Computed values

Crystal, Space group, Theory, Volume [Å³/atom], experiment
BaGa4Se7, Pc, PBE, 27.9, "volume = 26.01 Å³/atom (93 K, diffraction)"